Computed values

At the MACE-MPA-0 (machine-learned potential) level, trigonal LiInS2 (#156) shows a stiffness matrix element C44 of 12.10 GPa, a polycrystalline Poisson's ratio ν (Hill average) of 0.309, a longitudinal sound velocity vl (polycrystalline) of 4.082 km s⁻¹, a transverse elastic wave velocity in the polycrystal of 2.145 km s⁻¹ and a Debye temperature (elastic) of 248.6 K.
In the lab, AgInSe2 (chalcopyrite, I-42d) shows a Debye temperature of 138 K (single crystal). In the lab, AgInSe2 (tetragonal chalcopyrite, I-42d) shows a longitudinal speed of sound of 3.296 km/s (ceramic, ultrasonic resonance interference) and a transverse speed of sound of 1.515 km/s (ceramic, ultrasonic resonance interference). According to MACE-MPA-0+D3(BJ) (machine-learned potential), CuAu-ordered AgInSe2 (#115) has a stiffness matrix element C44 of 13.37 GPa, a polycrystalline Poisson's ratio ν (Hill average) of 0.415, a longitudinal sound velocity vl (polycrystalline) of 3.206 km s⁻¹, a transverse elastic wave velocity in the polycrystal of 1.220 km s⁻¹ and a Debye temperature (elastic) of 136.0 K.
Experiment gives Au (Fm-3m) a C44 of 42 GPa (fcc, 298 K). According to PBE, Au (Fm-3m) has a stiffness matrix element C44 of 26.05 GPa.
According to MACE-MPA-0 (machine-learned potential), HfNbSiGeO8 (I-4m2) has a stiffness matrix element C44 of 78.69 GPa.
According to MACE-MPA-0 (machine-learned potential), rhombohedral Ga3Al2As3Bi2 (#160) has a stiffness matrix element C44 of 18.04 GPa.
At the PET-OMat-S (machine-learned potential) level, Au3In4Sn2 (P3m1) shows a stiffness matrix element C44 of 14.78 GPa, a polycrystalline Poisson's ratio ν (Hill average) of 0.338, a longitudinal sound velocity vl (polycrystalline) of 2.607 km s⁻¹, a transverse elastic wave velocity in the polycrystal of 1.290 km s⁻¹ and a Debye temperature (elastic) of 146.9 K.
According to PBEsol, tetragonal Al3Sb (#139) has a stiffness matrix element C44 of 3.64 GPa.
Experimentally, Cu (Fm-3m) has a C44 of 75 GPa (single crystal, 300 K), a Poisson's ratio of 0.35 (298 K), a longitudinal speed of sound of 5.01 km/s (298 K), a transverse speed of sound of 2.304 km/s (fcc, resonant ultrasound spectroscopy) and a Debye temperature of 315 K (fcc). According to optB88-vdW, cubic Cu (#225) has a stiffness matrix element C44 of 70.23 GPa, a polycrystalline Poisson's ratio ν (Hill average) of 0.349, a longitudinal sound velocity vl (polycrystalline) of 4.808 km s⁻¹, a transverse elastic wave velocity in the polycrystal of 2.317 km s⁻¹ and a Debye temperature (elastic) of 336.7 K.
According to MACE-MPA-0+D3(BJ) (machine-learned potential), rhombohedral PbSi5N8 (#166) has a stiffness matrix element C44 of 151.5 GPa, a polycrystalline Poisson's ratio ν (Hill average) of 0.209, a longitudinal sound velocity vl (polycrystalline) of 9.145 km s⁻¹, a transverse elastic wave velocity in the polycrystal of 5.546 km s⁻¹ and a Debye temperature (elastic) of 863.9 K.
At the MACE-MPA-0 (machine-learned potential) level, tetragonal ScYAl2O6 (#123) shows a stiffness matrix element C44 of 103.1 GPa, a polycrystalline Poisson's ratio ν (Hill average) of 0.259, a longitudinal sound velocity vl (polycrystalline) of 8.669 km s⁻¹, a transverse elastic wave velocity in the polycrystal of 4.941 km s⁻¹ and a Debye temperature (elastic) of 761.2 K.
At the PET-OMat-S (machine-learned potential) level, trigonal Al2PAs (#156) shows a stiffness matrix element C44 of 38.09 GPa, a polycrystalline Poisson's ratio ν (Hill average) of 0.256, a Vickers hardness (empirical model) of 6.519 GPa, a longitudinal sound velocity vl (polycrystalline) of 6.632 km s⁻¹, a transverse elastic wave velocity in the polycrystal of 3.798 km s⁻¹ and a Debye temperature (elastic) of 447.2 K.
At the PET-OMAD-S (machine-learned potential) level, trigonal ScYGaN3 (#156) shows a stiffness matrix element C44 of 71.58 GPa, a polycrystalline Poisson's ratio ν (Hill average) of 0.330, a longitudinal sound velocity vl (polycrystalline) of 6.933 km s⁻¹, a transverse elastic wave velocity in the polycrystal of 3.495 km s⁻¹ and a Debye temperature (elastic) of 515.8 K.
At the PET-OMat-S (machine-learned potential) level, tetragonal TaMoO4 (#109) (remark: doubtful: it relaxed to a cell whose proportions differ from the given one's by over 8%) shows a stiffness matrix element C44 of 82.65 GPa, a polycrystalline Poisson's ratio ν (Hill average) of 0.318, a longitudinal sound velocity vl (polycrystalline) of 6.443 km s⁻¹, a transverse elastic wave velocity in the polycrystal of 3.329 km s⁻¹ and a Debye temperature (elastic) of 478.9 K.
According to PET-OMat-S (machine-learned potential), rhombohedral CoPt2Fe (#166) has a stiffness matrix element C44 of 74.71 GPa, a polycrystalline Poisson's ratio ν (Hill average) of 0.284, a longitudinal sound velocity vl (polycrystalline) of 4.471 km s⁻¹, a transverse elastic wave velocity in the polycrystal of 2.455 km s⁻¹ and a Debye temperature (elastic) of 339.5 K.
At the PET-OMAD-S (machine-learned potential) level, tetragonal Ga5As4Sb (#119) shows a stiffness matrix element C44 of 46.03 GPa.
According to r2SCAN, cubic NbPt3 (#221) has a stiffness matrix element C44 of 83.03 GPa, a polycrystalline Poisson's ratio ν (Hill average) of 0.368, a longitudinal sound velocity vl (polycrystalline) of 4.554 km s⁻¹, a transverse elastic wave velocity in the polycrystal of 2.079 km s⁻¹ and a Debye temperature (elastic) of 278.7 K.